DFT results

Calculations on I replacing Te (site 3 of 4) in trigonal ZnCd2SeTe2 (P3m1) (1 in 16) with r²SCAN yield a lattice constant a of 4.435 Å, a lattice constant c of 21.98 Å, a mean distance from the doped site to its 4 nearest neighbours of 3.036 Å and a change in volume per atom of 1.139 %.
With r²SCAN, we obtain for vanadium replacing Ga in MAX-phase GaTi2C (12.5% V) a lattice constant a of 3.057 Å, a lattice constant c of 13.44 Å, a mean distance from the doped site to its 12 nearest neighbours of 2.949 Å and a change in volume per atom of -0.127 %.
Calculations on Pb replacing Nb in B-Nb2O5 (C2/c) (1 in 8) with r²SCAN yield a lattice constant a of 12.95 Å, a lattice constant b of 4.945 Å, a lattice constant c of 5.610 Å, a mean distance from the doped site to its 6 nearest neighbours of 2.149 Å and a change in volume per atom of 3.066 %.
With r²SCAN, we obtain for vanadium replacing Cr in AlCr2B2 MAB phase (10% V) a lattice constant a of 2.920 Å, a lattice constant b of 11.01 Å, a lattice constant c of 2.924 Å, a mean distance from the doped site to its 6 nearest neighbours of 2.190 Å and a change in volume per atom of 0.910 %.
Calculations on Ta replacing Mo in β-MoGe2 (I4/mmm) (1 in 9) with r²SCAN yield a lattice constant a of 3.325 Å, a lattice constant c of 8.225 Å, a mean distance from the doped site to its 10 nearest neighbours of 2.733 Å and a change in volume per atom of 0.796 %.
With r²SCAN, we obtain for Ga replacing Cr in cubic CrCu3Se4 (chromium copper selenide) (P-43m) (1 in 4) a lattice constant a of 5.581 Å, a mean distance from the doped site to its 4 nearest neighbours of 2.464 Å and a change in volume per atom of -0.837 %.
Calculations on BIn3Sb2As2 (Cmm2) with r²SCAN yield a lattice constant a of 8.434 Å, a lattice constant b of 8.574 Å, a lattice constant c of 6.008 Å, a density of 5.722 g/cm³, a mean distance to the nearest neighbour of 2.412 Å and a mean distance from In to its 4 nearest neighbours of 2.735 Å.
Calculations on orthorhombic intermetallic Au4Zn3In (Pmma) with PBEsol (remark: doubtful: the k-mesh, or the interpolation on it, may be too coarse) yield a lattice constant a of 8.701 Å, a lattice constant b of 6.796 Å and a lattice constant c of 4.423 Å.
Calculations on hexagonal Co3Nb3GeSi2 (P-6) with PBEsol yield a lattice constant a of 6.165 Å and a lattice constant c of 3.643 Å.
Calculations on Ge replacing P (site 4 of 6) in monoclinic Ga7P6As (Cm) (1 in 12) with r²SCAN yield a lattice constant a of 12.91 Å, a lattice constant b of 3.860 Å, a lattice constant c of 11.74 Å, a mean distance from the doped site to its 4 nearest neighbours of 2.420 Å and a change in volume per atom of 0.949 %.
Calculations on Sb substituting for Se in Ba2Ag2NiO2Se2 (I4/mmm) (1 in 8) with r²SCAN yield a lattice constant a of 4.193 Å, a lattice constant c of 20.59 Å, a mean distance from the doped site to its 4 nearest neighbours of 2.769 Å and a change in volume per atom of 1.447 %.
Calculations on Ti4AuAsN2 (P-6m2) with r²SCAN yield a lattice constant a of 3.103 Å and a lattice constant c of 12.56 Å.
With r²SCAN, we obtain for Al replacing Pd (site 2 of 2) in D022 Pd3Nb (I4/mmm) (1 in 27) a lattice constant a of 3.880 Å, a lattice constant c of 8.122 Å, a mean distance from the doped site to its 12 nearest neighbours of 2.776 Å and a change in volume per atom of 0.137 %.
Calculations on monoclinic Pb8S5Se3 (Pm) with r²SCAN yield a lattice constant a of 7.408 Å, a lattice constant b of 4.278 Å and a lattice constant c of 14.19 Å.
Calculations on orthorhombic Rb2Cu2TiTe4 (rubidium copper titanium telluride) (C222) with HSE06 yield a lattice constant a of 6.205 Å, a lattice constant b of 14.78 Å and a lattice constant c of 6.200 Å.
Calculations on monoclinic Y5HfP6 (yttrium hafnium phosphide) (C2/m) with r²SCAN yield a lattice constant a of 6.853 Å, a lattice constant b of 11.86 Å and a lattice constant c of 6.852 Å.
When ErNiAl (P-62m) is measured, a = 6.969, c = 3.801 Å (296 K, X-ray diffraction). Calculations on hexagonal intermetallic ErNiAl (P-62m) with PBEsol yield a lattice constant a of 6.905 Å, a lattice constant c of 3.757 Å, a density of 8.124 g/cm³, a mean distance to the nearest neighbour of 2.638 Å and a shortest distance between two atoms of 2.497 Å.
With r²SCAN+rVV10, we obtain for monoclinic PbCdSn2S4 (lead cadmium tin sulfide) (Pm) a lattice constant a of 4.207 Å, a lattice constant b of 4.036 Å and a lattice constant c of 11.37 Å.
With r²SCAN, we obtain for Cl replacing Se (next to 4 Ca and 2 Y) in tetragonal Ca4YSe5 (calcium yttrium selenide) (I4/m) (1 in 15) a lattice constant a of 9.279 Å, a lattice constant c of 5.878 Å, a mean distance from the doped site to its 6 nearest neighbours of 3.029 Å and a change in volume per atom of -0.460 %.
With r²SCAN, we obtain for Sb substituting for Pb (site 4 of 4) in MgPb4S2Se3 (Cm) (1 in 12) a lattice constant a of 7.138 Å, a lattice constant b of 4.182 Å, a lattice constant c of 17.94 Å, a mean distance from the doped site to its 6 nearest neighbours of 2.925 Å and a change in volume per atom of -0.044 %.
With HSE06, we obtain for orthorhombic BaMgS2 (barium magnesium sulfide) (Pnma) a lattice constant a of 7.254 Å, a lattice constant b of 4.128 Å, a lattice constant c of 14.04 Å, a density of 3.566 g/cm³, a mean distance to the nearest neighbour of 2.626 Å and a shortest distance between two atoms of 2.420 Å.
With r²SCAN, we obtain for I replacing Te (next to 3 Ca, 1 Pb and 2 Sr) in monoclinic SrCa2PbTe4 (strontium calcium lead telluride) (P2/m) (1 in 16) a lattice constant a of 7.964 Å, a lattice constant b of 4.632 Å, a lattice constant c of 7.983 Å, a mean distance from the doped site to its 6 nearest neighbours of 3.396 Å and a change in volume per atom of 0.461 %.
Calculations on trigonal W3VCN3 (P3m1) with r²SCAN yield a lattice constant a of 2.851 Å and a lattice constant c of 11.23 Å.
With HSE06, we obtain for Cs3KS2 (P-4m2) a lattice constant a of 5.670 Å, a lattice constant c of 8.013 Å, a density of 3.236 g/cm³, a mean distance to the nearest neighbour of 3.456 Å and a mean distance from K to its 4 nearest neighbours of 3.425 Å.